BLYP run on cubic NaClO3 finished: a-axis length = 6.768 Å; vs experiment: a = 6.576 Å (295 K)
OFR2 run on Cu2SnS3 in Cc finished: formation energy from the elements = -0.37 eV atom⁻¹; vs experiment: formation enthalpy = -0.456 eV per atom (from its formation enthalpy from sulphides)
LAK run on Cl3 Ga1 in C2/m finished: volume per atom = 28.7 Å³/atom; vs experiment: volume = 29.31 Å³/atom (diffraction)
r²SCANh run on LiAlO2 in P41212 finished: Debye temperature = 697 K; vs experiment: LiAlO2 (phase not stated): Debye temperature = 676 K (calorimetric, low-temperature heat capacity)
r²SCAN0 run on Cu1 H1 in P6_3mc finished: formation energy from the elements = 0.02 eV atom⁻¹; vs experiment: formation enthalpy = 5.1 kcal/mol (298 K)
r²SCAN+D4 run on diaspore (AlO(OH)) finished: orientation-averaged shear modulus G = 125 GPa, E (polycrystalline average) = 297 GPa, polycrystalline Poisson's ratio ν = 0.191, single-crystal elastic constant C11 = 355 GPa, single-crystal elastic constant C12 = 95.8 GPa, single-crystal elastic constant C13 = 75.6 GPa; vs experiment: shear modulus = 117.2 GPa (by Brillouin spectroscopy, on a single crystal)
DFT-r2SCAN run on hexagonal close-packed Tm finished: a-axis length = 3.530 Å, cell parameter along the c axis = 5.675 Å; vs experiment: a = 3.538, c = 5.555 Å (hcp)
r²SCANh run on Na2 O3 S1 in P-3 finished: volume per atom = 12.9 Å³/atom; vs experiment: volume = 13.10 Å³/atom (diffraction)
B3LYP run on L12 Ni3Al finished: B0 = 168 GPa; vs experiment: bulk modulus = 171 GPa
DFT-PBE run on Cd1 O3 Si1 in P2_1/c finished: theoretical minimum direct energy gap = 2.62 eV; vs experiment: band gap = 5.1 eV (powder, 10 K, synchrotron UV-VUV luminescence excitation edge)
SCAN run on paraelectric SbSI in Pnma finished: B0 = 18 GPa
vdW-DF3-opt2 run on sillenite Bi12SiO20 finished: orientation-averaged shear modulus G = 34.1 GPa, E (polycrystalline average) = 86.6 GPa, polycrystalline Poisson's ratio ν = 0.271, single-crystal elastic constant C11 = 128 GPa, single-crystal elastic constant C12 = 30.2 GPa, single-crystal elastic constant C13 = 30.2 GPa; vs experiment: shear modulus = 33 GPa, Young's modulus = 84 GPa, Poisson's ratio = 0.28, C11 = 129.8 GPa, C12 = 28 GPa (295 K)
DFT-PBEsol run on L21 Ni2VGa finished: net magnetization = 0.00 μB per atom
r²SCAN-L run on Tl4Nb2S11 in P-1 finished: formation energy from the elements = -0.68 eV atom⁻¹
DFT-r2SCAN run on zinc-blende CuF finished: net magnetization = 0.03 μB per atom
DFT-r2SCAN run on scheelite-type BaMoO4 in I41/a finished: single-crystal elastic constant C33 = 86.0 GPa, single-crystal elastic constant C44 = 28.6 GPa, single-crystal elastic constant C66 = 34.0 GPa
HSEsol run on cubic BaTiO3 finished: single-crystal elastic constant C33 = 348 GPa, single-crystal elastic constant C44 = 143 GPa, single-crystal elastic constant C66 = 143 GPa; vs experiment: C44 = 108 GPa (cubic, single crystal, paraelectric phase)
HSE06 with spin-orbit coupling run on cubic spinel CdIn2O4, r²SCAN-relaxed geometry finished: theoretical minimum direct energy gap = 2.60 eV
B3LYP run on C-type Gd2O3 finished: theoretical minimum direct energy gap = 5.48 eV; vs experiment: Gd2O3 (C2/m): optical gap = 5.1 eV (roughly, at an unstated temperature, by electron energy-loss spectroscopy, on a thinned polycrystal)
PBEsol, Reuss's bound at 300 K, on the crystal relaxed again in that run on orthorhombic perovskite ScAlO3 finished: B0 = 206 GPa; vs experiment: bulk modulus = 218 GPa (orthorhombic perovskite, 298 K)
B3LYP run on Lu5Ge3 in P63/mcm finished: volume per atom = 23.8 Å³/atom
r²SCANh run on alpha-KHF2 in I4/mcm finished: theoretical bandgap energy = 9.08 eV
AFQMC run on B1 RbI, r2SCAN+rVV10 optimized structure (remark: in a supercell of 8 atoms, carried to the infinite crystal by the RPA) finished: volume per atom = 48.3 Å³/atom; vs experiment: volume = 49.21 Å³/atom (diffraction)
rev-vdW-DF2 run on bixbyite In2O3 finished: B0 = 151 GPa; vs experiment: bulk modulus = 192.7 GPa (cubic bixbyite, single crystal)
DFT-r2SCAN run on xenotime TbPO4 (remark: the highest polar mode's) finished: ωTO(Γ) = 1055 1/cm
rVV10 run on Cs2HfF6 in P-3m1 finished: volume per atom = 19.3 Å³/atom; vs experiment: volume = 19.65 Å³/atom (diffraction)
revPBE run on NaCl-type AgF finished: a-axis length = 5.126 Å; vs experiment: a = 4.92 Å (cF8)
vdW-DF3-opt2 run on Ba2YInTe5 in Cmc21 finished: theoretical minimum direct energy gap = 0.58 eV; vs experiment: band gap = 1.36 eV (powder, diffuse reflectance)
DFT (LDA) run on Cr2 N1 in P-31m finished: volume per atom = 9.1 Å³/atom; vs experiment: volume = 9.97 Å³/atom (diffraction)
DFT (LDA) run on calcite-type FeBO3 finished: theoretical bandgap energy = 0.00 eV
MS2 run on Cu2MgSiS4 in Pmn21 finished: volume per atom = 18.6 Å³/atom; vs experiment: volume = 18.83 Å³/atom (293 K, diffraction)
r²SCAN0 run on orthorhombic PdS2 in Pbca finished: volume per atom = 20.3 Å³/atom; vs experiment: volume = 18.99 Å³/atom (diffraction)